DFT results

CrMoN2 in R-3m, rhombohedral by PET-OMat-S (machine-learned potential) (remark: not the ground state) => cell volume per atom 9.4 A^3/atom
CeNi2SiGe in I4mm, tetragonal, +2.25% shear strain between [001] and [110] by SevenNet-l3i5 (machine-learned potential) => strain-induced change in total energy 1.253 meV atom⁻¹, stress in shear 1.106 GPa
TaIrO4 in P2_1/c, monoclinic, at 20 GPa by DFT-r2SCAN (remark: doubtful) => harmonic average of the effective mass of holes over crystal directions 1.086 m₀
rocksalt silver monochloride by HSE06@PBE => calculated band-gap energy 2.35 eV; vs experiment: band gap 3.0 eV
Al3Ta3N8 in P-6, hexagonal by DFT-r2SCAN (remark: doubtful: it includes the strain energy of another functional's geometry) => formation enthalpy -1.26 eV/atom
SnSi11 in P-4m2, tetragonal, +1% biaxial strain in the (001) plane by GFN1-xTB (tight binding) => cell volume per atom 22.9 A^3/atom
PdHgPb4 in I422, tetragonal, +1% uniaxial strain along [001] by AM05 => cell volume per atom 25.6 A^3/atom
Sn3GeSi3 in Cm, monoclinic, +2.25% shear strain between [001] and [010] by PET-OMAD-S (machine-learned potential) => strain-induced change in total energy 1.233 meV atom⁻¹, stress in shear 0.690 GPa
CdLaPd in P-62m, hexagonal by DFT-PBEsol => D_calc 8.596 g/cm3, avg. NN distance r_NN 2.920 Å, a-axis lattice constant 7.645 Å, lattice parameter c 4.096 Å, average distance from the La site to its 11 nearest neighbors 3.254 Å
magnesium metastannate (MgSnO3) in C2/m, monoclinic by PBE0 => calculated band-gap energy 4.33 eV; vs experiment: MgSnO3 (phase not stated): optical gap 3.38 eV (film, direct allowed, spray-deposited from 1:1 Mg:Sn solution, annealed at 500 C, Tauc plot)
Pb2Ge3C5 in C2, monoclinic by MACE-MPA-0 (machine-learned potential) => formation enthalpy 0.82 eV/atom
K5CuSb2 in R-3m, rhombohedral, +2.4% biaxial strain in the (0001) plane by vdW-DF-cx (remark: doubtful) => harmonic average of the effective mass of holes over crystal directions 1.065 m₀
Ti2N2O in Cmc21 by DFT-r2SCAN => calculated band-gap energy 2.42 eV
In2O in Pn-3m by DFT (LDA) => D_calc 6.638 g/cm3, avg. NN distance r_NN 2.153 Å, a-axis lattice constant 4.972 Å, average distance from the In site to its 2 nearest neighbors 2.153 Å; vs experiment: In2O (phase not stated): density 6.99 g/cm³
Hf3ZrO8 in C2/m, monoclinic, -3% biaxial strain in the (001) plane, other dimensions held by DFT (LDA) => avg. NN distance r_NN 2.033 Å, d_min(O–first shell) 2.031 Å, maximum first-shell bond length around oxygen 2.037 Å
layered hexagonal aluminium nitride in P6_3/mmc, hexagonal, started as P63/mmc by DFT-PBEsol => isotropic shear modulus μ (Hill approximation) 122.8 GPa, VRH-averaged elastic modulus E 309.3 GPa, energy relative to zinc blende 68.83 meV atom⁻¹, Poisson's ratio (Hill) 0.259, polycrystalline longitudinal elastic wave velocity v_l 10.41 km/s; vs experiment: AlN (P63mc): shear modulus 135 GPa (isotropic average of measured elastic constants), Poisson's ratio 0.25 (ceramic, hot-pressed), longitudinal speed of sound 10.72 km/s (ceramic, hot pressed, 1% porosity); AlN (phase not stated): Young's modulus 320 GPa (298 K, sintered engineering ceramic, bending)
rocksalt chromium(III) nitride by DFT (LDA) (remark: not the ground state) => density of electronic states g(E) within roughly 0.2 eV on either side of the Fermi level 0.867 states/eV per atom, ⟨v_F⟩ 3.272 10⁵ m/s, spin polarization near the Fermi level 25.26 %, largest local magnetic moment (spin contribution) 1.437 Bohr magnetons; vs experiment: ordered moment 2.4 μB (for Cr, in the orthorhombic phase below the Néel point, by neutron diffraction)
Sc4CuAgAl2 in P4/mmm, tetragonal, -2% biaxial strain in the (001) plane by DFT (LDA) => relative change in the (001) interplanar spacing 2.925 %
WMoO4 in P-6m2, hexagonal, -3% biaxial strain in the (0001) plane by PBE+D3(BJ) => calculated band-gap energy 1.17 eV
GaAlBN3 in Cm, monoclinic by rev-vdW-DF2 => conduction-band effective mass 0.62 m₀
Sb3Se4Br in C2/m, monoclinic by SevenNet-l3i5 (machine-learned potential) => formation enthalpy -0.34 eV/atom
PdNi7 in C2/m, monoclinic by WC => density of electronic states g(E) within roughly 0.2 eV on either side of the Fermi level 1.602 states/eV per atom, spin polarization near the Fermi level -78.77 %, largest local magnetic moment (spin contribution) 0.703 Bohr magnetons
GdErV2O8 in I-4m2 by DFT-r2SCAN => largest local magnetic moment (spin contribution) 6.881 Bohr magnetons
Cs3MgCl5 in I4/mcm by DFT-PBE (remark: doubtful) => harmonic average of the effective mass of holes over crystal directions 3.136 m₀
tungsten digermanide (WGe2) in I4/mmm, tetragonal, +1% biaxial strain in the (100) plane, other dimensions held by DFT-PBEsol => density of electronic states g(E) within roughly 0.2 eV on either side of the Fermi level 0.300 states/eV per atom, ⟨v_F⟩ 4.685 10⁵ m/s, strain-induced change in total energy 3.930 meV atom⁻¹, mean in-plane normal stress in the tension-positive convention 4.345 GPa
CaCdSi2O6 in C2/c, monoclinic by PBE+D3(BJ) => cell volume per atom 12.2 A^3/atom
Hf3CrC2N2 in P4mm, tetragonal, +1% biaxial strain in the (001) plane by DFT-PBE => cell volume per atom 11.8 A^3/atom
BaPbTi2O6 in P4mm, tetragonal by WC (remark: doubtful: it includes the strain energy of another functional's geometry) => formation enthalpy -2.98 eV/atom
ZrTi3O8 in C222, orthorhombic, -3% uniaxial strain along [001] by rigid-ion Morse (force field) => cell volume per atom 12.1 A^3/atom
NiFe in R-3m, rhombohedral, +1% biaxial strain in the (0001) plane by DFT-PBEsol => magnetization M 1.56 μB/atom; vs experiment: unstrained Fe0.5Ni0.5 (alloy, Fm-3m): saturation moment per atom 1.65 μB (magnetisation)
Mo3S4Se2, 2D form, -0.5% biaxial strain in its plane by DFT (LDA) (remark: doubtful) => valence band maximum below the vacuum level 6.19 eV
CoCuSi4 in R-3m, rhombohedral, at 4 GPa by DFT-PBE => density of electronic states g(E) within roughly 0.2 eV on either side of the Fermi level 0.265 states/eV per atom